Simulation summary

GeVTe3 (R-3) by rVV10 -> average volume per atom 29.0 Å³ per atom
SiC (Imm2) by HISS -> average volume per atom 10.6 Å³ per atom; vs lab value: SiC (R3m): volume = 10.33 Å³/atom (diffraction)
NbCu3 (Pm-3m) by SevenNet-0 (machine-learned potential) -> average volume per atom 13.5 Å³ per atom
InGaAl2N4 (P-42m), +2.4% equibiaxial strain in (110) by PET-OMat-S (machine-learned potential) -> average volume per atom 12.6 Å³ per atom
ordered SrBr1.75Cl0.25 (Pm) by HSE06 -> average volume per atom 35.3 Å³ per atom
InGaAlAs3 (P3m1), +3% strain applied along the [0001] axis by PBEsol+D3(BJ) -> average volume per atom 24.3 Å³ per atom
Mg2PtAuSb2 (P-4m2) by PBEsol -> average volume per atom 21.4 Å³ per atom
LaScRu (P4/nmm) by rSCAN -> average volume per atom 23.4 Å³ per atom
Cd4Zn3S7 (R3m) by r²SCAN -> average volume per atom 22.8 Å³ per atom
ZrPtPdZn (Imm2) by r²SCAN -> average volume per atom 16.4 Å³ per atom
NbPd3 (Fmmm) by BEEF-vdW -> average volume per atom 15.9 Å³ per atom; vs lab value: NbPd3 (I4/mmm): volume = 15.01 Å³/atom (diffraction)
Mo2AuC (P63/mmc) by r2SCAN+SOC -> average volume per atom 13.9 Å³ per atom
In3Al2N3Sb2 (R3m) by r²SCAN -> average volume per atom 19.7 Å³ per atom
Ti2WRh (P4/mmm) by r²SCAN -> average volume per atom 15.3 Å³ per atom
In7P2As3Sb2 (R3m) by GFN1-xTB (tight binding) -> average volume per atom 29.2 Å³ per atom
Cu2Al2SeS3 (C2) by HSE06 -> average volume per atom 19.4 Å³ per atom
YTaO4 (P4/nbm) by r²SCAN -> average volume per atom 12.1 Å³ per atom; vs lab value: YTaO4 (P2/c): volume = 12.25 Å³/atom (diffraction)
Hf3Te2SH3Br3 (Cm) by r2SCAN+D3(BJ) -> average volume per atom 20.1 Å³ per atom
K2NaRbAg2Bi2 (Pm) by LDA -> average volume per atom 31.4 Å³ per atom
TiGaSi (Cmcm), +0.8% uniaxial strain along [010] by CHGNet 0.3.0 (machine-learned potential) -> average volume per atom 15.4 Å³ per atom
LiTiIrSi (F-43m) by LDA -> average volume per atom 12.8 Å³ per atom
Ti6Fe4ZnIn (I4/mmm) by PBEsol -> average volume per atom 13.9 Å³ per atom
Cd2Hg2ZnS5 (R3m), -0.75% equibiaxial strain in (0001) by r2SCAN+D4 -> average volume per atom 24.0 Å³ per atom
Al2Te3 (Cc), under 2 GPa pressure by PET-OMat-S (machine-learned potential) -> average volume per atom 30.8 Å³ per atom
SrPdAu4 (Amm2) by HSE06 -> average volume per atom 20.9 Å³ per atom
RhPt (R-3m) by PET-OMAD-S (machine-learned potential) -> average volume per atom 14.2 Å³ per atom
In2GaAsSb2 (I-4m2) by r2SCAN-L -> average volume per atom 31.0 Å³ per atom
MgTi2Ir3 (P4/mmm) by vdW-DF3-opt2 -> average volume per atom 15.0 Å³ per atom
B2 RhAl (Pm-3m), -1% uniaxial strain along [110] by vdW-DF-cx -> average volume per atom 13.3 Å³ per atom
Bi2N (I4_1/amd) by LDA -> average volume per atom 20.8 Å³ per atom
HgAu5Cu2 (I4/mmm) by r2SCAN+SOC -> average volume per atom 16.4 Å³ per atom
NbSi2C3 (Imm2) by r²SCAN -> average volume per atom 11.6 Å³ per atom